compound  space group  system  method  remark  result  lab value
PuOI  P4/nmm  -  DFT-PBEsol  doubtful  average DOS within approximately ±0.4 eV of the Fermi level 1.741 states/eV per atom; spin polarization ratio near the Fermi energy 100 %  -
Nb₄Mn₄Ni₄Al₃Ga  P-43m  -  DFT-PBEsol  -  average DOS within approximately ±0.4 eV of the Fermi level 0.844 states/eV per atom; mixing enthalpy with respect to F-43m NbMnNiAl and F-43m NbMnNiGa -0.068 meV atom⁻¹  -
kesterite-type Cu₂ZnGeS₄  -  Rh substitutional on Ge (Rh_{Ge}), 1 in 4  DFT (LDA)  -  M_tot per cell 0.997 μ_B; largest single-site spin moment (m_max) 0.479 μ_B  -
Cs2SnHg2Te4  C2/m  (100) surface, 8.1 Å film  r2SCAN+rVV10  -  VBM depth below vacuum 4.51 eV  -
BaAlBO₃F₂  P6₃/m  -  r2SCAN0  -  computed width of the largest electronic gap close to EF 9.402 eV; computed HOMO-LUMO gap 9.402 eV  BaAlBO3F2 (P-62c): optical gap 7.52 eV (UV absorption edge)
PbHgSSe  P3m1  Ga substitutional on Pb (Ga_{Pb}), 1 in 9  r2SCAN+SOC  doubtful: it includes the strain energy of another functional's geometry  substitutional energy 0.50 eV  -
Na₂H₄NiSe₂O₁₀  P-1  -  DFT-HSE06  -  a-axis length 5.525 Å; lattice parameter b 5.969 Å; unit-cell edge length c 7.250 Å  a = 5.912, b = 7.182, c = 5.511 Å (structure determination, on the paper's own axes)
BeMg₂Te₂Se  Cm  -  DFT-PBEsol  -  harmonic mean of the directional hole effective masses 0.447 m_0  -
rocksalt SnAs  Fm-3m  -  DFT-PBEsol  -  formation energy -0.10 eV per atom  -
SrPtIn4  Cmcm  (110) surface, 8.8 Å film  WC  doubtful  average DOS within approximately ±0.2 eV of the Fermi level 0.553 states/eV per atom  -
Ir₂Rh(101) slab  P4/mmm  10.5 Å film  DFT-r2SCAN  -  mean nearest-neighbor separation 2.625 Å; separation of the film's two opposite outermost atomic planes 9.370 Å; shortest interatomic contact 2.576 Å  -
TiMoPd₆  Pmm2  neutral Mo-on-Ti antisite (Mo_{Ti}), 32-atom cell, from the pure elements  DFT-PBEsol  -  E_f 2.21 eV  -
LaRu₂B₂(010) slab  Fddd  4.5 Å film  DFT-PBEsol  -  average DOS within approximately ±0.2 eV of the Fermi level 0.679 states/eV per atom  -
ScIn4GaN6  P3  -  GW (G₀W₀@PBEsol)  -  computed width of the largest electronic gap close to EF 1.463 eV; computed HOMO-LUMO gap 1.463 eV  -
Ac4Cu3AgO4SeS3  Cm  -  MACE-MPA-0 (machine-learned potential)  -  largest normal-mode wavenumber at the simulation cell's Brillouin-zone center 475.7 1/cm; mixing enthalpy with respect to I4mm Ac₄Cu₄O₄SeS₃ and I4mm Ac₄Ag₄O₄SeS₃ 7.107 meV atom⁻¹  -
RhCu₄Al₅  -  (110) thin film, about 9 Å thick ({310} on the underlying cubic axes), with Ag for the outermost Cu  MGGAC  -  electron work function 4.17 eV  -
HgZn₂Te₃  Cm  neutral vacancy on the Hg sublattice (V_{Hg}) (site 1 of 2), 36-atom cell  revPBE0  doubtful: the k-mesh, or the interpolation on it, may be too coarse  computed width of the largest electronic gap close to EF 1.213 eV; M_tot per cell 1.999 μ_B; largest single-site spin moment (m_max) 0.242 μ_B  -
TiGa2F8  C2/m  -  DSH  -  computed width of the largest electronic gap close to EF 5.137 eV; computed HOMO-LUMO gap 5.137 eV  -
Sc5IrZn4  P4/mmm  (101) surface, 12.8 Å film  DFT-PBEsol  -  average DOS within approximately ±0.2 eV of the Fermi level 0.854 states/eV per atom  -
Sc4IrNi2Cu  R-3m  Fe substituting for Ni, 25% Fe  DFT-r2SCAN  -  average DOS within approximately ±0.4 eV of the Fermi level 0.571 states/eV per atom  -
CeIrGe3  I4mm  Al substituting for Ge (4-fold site), 1 in 15  DFT (LDA)  -  average DOS within approximately ±0.4 eV of the Fermi level 2.151 states/eV per atom; spin polarization ratio near the Fermi energy 37.93 %; M_tot per cell 2.467 μ_B; largest single-site spin moment (m_max) 0.485 μ_B  -
Ba₂MgAs₂(100) slab  Cmc2₁  4.5 Å film  HSE12s  -  electron affinity 1.36 eV  -
TiPt₄Au₄  Cm  -  HISS  doubtful: it includes the strain energy of another functional's geometry  mixing enthalpy with respect to I4/mmm TiPt₈ and I4/mmm TiAu₈ -39.07 meV atom⁻¹  -
Ti₂NbAl₃(11-20) slab  P-3m1  9.0 Å film  optB88-vdW  -  average DOS within approximately ±0.2 eV of the Fermi level 0.878 states/eV per atom  -
SnSi₆CGe₆  Cm  P substitutional on Ge (P_{Ge}) (site 6 of 6), 1 in 18  DFT-r2SCAN  -  substitutional energy -0.41 eV  -
TaCo2Te3  P21/m  -  r2SCAN+rVV10  -  avg. interlayer spacing 6.939 Å  -
MgV₂O₂F₆  C2  neutral O interstitial (Oᵢ), 33-atom cell  DFT-r2SCAN  -  maximum host-atom displacement 1.089 Å  -
Ca3MgO8  R-3  -  DFT-PBEsol  -  cell volume per atom 12.0 Å³ per atom  -
LaBiO3  R-3  (10-11) surface, 10.2 Å film  DFT-HSE06  -  electron affinity 2.38 eV  -
SnPtSSe₃  Cm  ultrathin sheet, 1 layer  r2SCAN+rVV10  doubtful  VBM depth below vacuum 5.96 eV  -
Pb₃SnSe₃Te(110) slab  P4mm  6.3 Å film  DFT-HSE06  -  electron affinity 2.96 eV  -
beta-KBH₄(100) slab  -  11.6 Å film  LAK  -  computed smallest direct gap 6.033 eV  -